First-principles data

Task: estimate the DFT (PBEsol) result for orthorhombic LaFeO3 (lanthanum orthoferrite) [Imma] (-0.8% isotropic strain within the (001) plane) (remark: doubtful).
Answer: volume 11.0 Å³/atom
When unstrained LaFeO3 (Pnma) is measured, the volume is 12.11 Å³/atom (diffraction).